| Formula | Space group | Case | Theory | Remark | Result | observed |
|---|---|---|---|---|---|---|
| NiPd2Ta | #123 | biaxially strained by -2.4% in the (001) plane | LDA | - | net moment 0.00 μB per atom | - |
| Sn2Ti2O7 | #12 | - | AM05 | - | mean electron mass 0.19 electron masses | - |
| CuHf2Bi3 | P-4m2 | - | r²SCAN | - | volume 23.5 Å³ per atom | - |
| Al2BaPo4 | #97 | - | PET-MAD-S 1.6 (machine-learned potential) | - | shear modulus (Hill average) 13.50 GPa; Young's modulus (Hill average) 33.52 GPa; elastic constant C11 31.96 GPa; elastic constant C12 14.81 GPa; elastic constant C13 13.08 GPa; elastic constant C33 52.06 GPa | - |
| LuLaMgSiO6 | #146 | - | MACE-MPA-0 (machine-learned potential) | - | transverse speed of sound in a polycrystal 3.480 km/s; elastic Debye temperature 517.7 K | - |
| VInF3 | Pm-3m | - | r²SCAN | - | volume 14.6 Å³ per atom | - |
| Al2AsP | #160 | - | GGA-PBEsol | - | mean electron mass 0.32 electron masses | - |
| Zr2CS MAX phase | P63/mmc | +1.5% biaxial strain in the (10-10) plane | mBEEF | - | density of states within about 0.2 eV of the Fermi level 0.213 states/eV per atom | - |
| Mo2Cr3Fe | R-3m | +1.5% uniaxial strain along [11-20] | r²SCAN | - | density of states within about 0.2 eV of the Fermi level 1.377 states/eV per atom; energy relative to the unstrained cell 2.382 meV/atom; uniaxial stress, positive in tension 3.942 GPa | - |
| HfNb2AlC4 | Pmmm | - | HSE | - | density of states within about 0.2 eV of the Fermi level 0.192 states/eV per atom | - |
| Ga6Ca4O13 | #217 | - | LDA | doubtful | hole mass (harmonic mean over directions) 6.569 m_e | - |
| CuNiSb2 | #164 | (11-20) in-plane biaxial strain of +2%, no out-of-plane cell relaxation | HSE | without LO-TO splitting | top optical phonon 201 cm⁻¹ | - |
| Ga4SrSe7 | #15 | - | MACE-MPA-0+D3(BJ) (machine-learned potential) | without LO-TO splitting | top optical phonon 277 cm⁻¹ | - |
| CaS2O6 | #146 | - | r²SCAN | doubtful: it includes the strain energy of another functional's geometry | energy of formation -1.82 eV per atom | - |
| LuLaS2 | #160 | - | rSCAN | - | theoretical band gap 0.00 eV | - |
| Se2S | #5 | - | r2SCAN+rVV10 | doubtful: it relaxed to a cell whose proportions differ from the given one's by over 8% | theoretical smallest direct gap 1.631 eV | - |
| W5Ti3 | #119 | - | r2SCAN+SOC | - | volume 15.9 Å³ per atom | - |
| stannite Cu2CdGeSe4 | I-42m | - | HSE12s | - | theoretical band gap 1.19 eV | optical gap = 1.2 eV (taken as a direct gap, at 300 K, from a Tauc plot of absorption, on a single crystal) |
| hexagonal MoP | - | - | GGA-PBEsol | - | density of states within about 0.4 eV of the Fermi level 0.403 states/eV per atom; shear modulus (Hill average) 144.8 GPa; Young's modulus (Hill average) 361.2 GPa; elastic constant C11 364.7 GPa; elastic constant C12 133.3 GPa; elastic constant C13 166.7 GPa | - |
| AlMn | #221 | biaxially strained by -1% in the (111) plane | SevenNet-l3i5 (machine-learned potential) | without LO-TO splitting | top optical phonon 317 cm⁻¹ | - |
| VW4N5 | #187 | - | HSE | - | volume 9.7 Å³ per atom | - |
| Au2TiYGe2 | #156 | - | GGA-PBEsol | - | density 10.13 g/cm³; mean distance to the nearest neighbour 2.656 Å; lattice constant a 4.335 Å; lattice constant c 6.808 Å; mean distance from the Ti site to its 14 nearest neighbours 3.017 Å | - |
| CoIr | #70 | - | r²SCAN | - | lattice constant a 5.231 Å; lattice constant b 5.232 Å; lattice constant c 7.381 Å; density 16.52 g/cm³; mean distance to the nearest neighbour 2.613 Å; mean distance from Ir to its 12 nearest neighbours 2.614 Å | - |
| Cu2AgRu3 | #123 | - | GGA-PBEsol | without LO-TO splitting | top optical phonon 254 cm⁻¹ | - |